Computed values

According to DFT (PBE), fcc metallic rhodium has a c44 of 187.9 GPa, a Poisson's ratio (Voigt–Reuss–Hill average) of 0.249, a longitudinal acoustic velocity (polycrystalline average) of 6.183 km/s, a shear sound speed (polycrystalline) of 3.576 km/s and a Debye temperature from elastic constants of 489.8 K. Measurements on it find a C44 of 184 GPa (single crystal), a Poisson's ratio of 0.27, a longitudinal speed of sound of 6190 m/s, a transverse speed of sound of 3470 m/s and a Debye temperature of 512 K (compiled low-temperature limit).

According to PET-OMat-S (machine-learned potential), TaAs [I41md] has a c44 of 98.72 GPa, a Poisson's ratio (Voigt–Reuss–Hill average) of 0.272, a longitudinal acoustic velocity (polycrystalline average) of 4.994 km/s, a shear sound speed (polycrystalline) of 2.795 km/s and a Debye temperature from elastic constants of 355.8 K.

According to PET-MAD-S 1.6+D3(BJ) (machine-learned potential), Zn2NCl [P3m1] has a c44 of 18.66 GPa and a Poisson's ratio (Voigt–Reuss–Hill average) of 0.267.

At the PET-OMat-S (machine-learned potential) level, rhombohedral ZrSSe [R3m] shows a c44 of 20.74 GPa.